Simulation summary

formula  space group  case  measured  theory  result
Sr$_{4}$O$_{3}$F$_{2}$  C2/m, no. 12  (010) surface plane, 3.6 Å film  -  HSE06 hybrid DFT  theoretical smallest direct gap 3.064 eV
PtSnO$_{4}$  C2/m, no. 12  -  -  r2SCAN+D3(BJ)  theoretical smallest direct gap 2.508 eV
VTlCs$_{2}$Se$_{4}$  I-42m, no. 121  (100) surface plane, 4.2 Å film  -  HSE06 hybrid DFT  theoretical smallest direct gap 2.561 eV
AlIn$_{3}$N$_{3}$P  P3m1, no. 156  (11-20) surface plane, 7.1 Å film  -  r2SCAN meta-GGA  theoretical smallest direct gap 0.801 eV
Pb$_{2}$UTeO$_{8}$  P2$_{1}$/c, no. 14  -  -  LDA+U  theoretical smallest direct gap 2.760 eV
Al$_{2}$InSc$_{2}$N$_{5}$  Imm2, no. 44  (010) surface plane, 8.8 Å film  -  DFT (PBEsol)  theoretical smallest direct gap 1.516 eV
AgBS$_{2}$  -  (001)-oriented film, about 9 Å thick (on the ordered crystal's own axes), with Se for the outermost S  -  HSE06 hybrid DFT  theoretical smallest direct gap 2.734 eV
Li$_{4}$NaNBr$_{2}$  R-3m, no. 166  -  -  r2SCAN meta-GGA  theoretical smallest direct gap 2.055 eV
GaCdSbSe  R3m, no. 160  (11-20) surface plane, 19.4 Å film  -  r2SCAN meta-GGA  theoretical smallest direct gap 1.049 eV
Rb2PdI6  Fm-3m  -  -  LAK  theoretical smallest direct gap 0.208 eV
B$_{4}$PAs$_{2}$Sb  Cm, no. 8  (010) surface plane, 8.5 Å film  -  HISS+SOC  theoretical smallest direct gap 1.796 eV
GaB$_{3}$N$_{3}$P  P3m1, no. 156  (11-20) surface plane, 4.3 Å film  -  r2SCAN meta-GGA  theoretical smallest direct gap 0.844 eV
ordered Cd$_{0.6}$Zn$_{0.4}$S  Imm2, no. 44  -  -  HSE12s  theoretical smallest direct gap 2.530 eV
CdHg2Te3  Cc  (010) surface, 20.7 Å film  -  HISS  theoretical smallest direct gap 1.177 eV
CdI2  P-3m1  sheet, 2 layers  CdI2 (P63mc): smallest direct gap 3.8 eV (at an unstated temperature, by optical reflectivity, on a single crystal)  HSE03  theoretical smallest direct gap 3.341 eV; hole mass (harmonic mean over directions) 0.588 m_e
Ga$_{4}$InAs$_{2}$Sb$_{3}$  R3m, no. 160  (11-20) surface plane, 6.4 Å film  -  r2SCAN meta-GGA  theoretical smallest direct gap 0.662 eV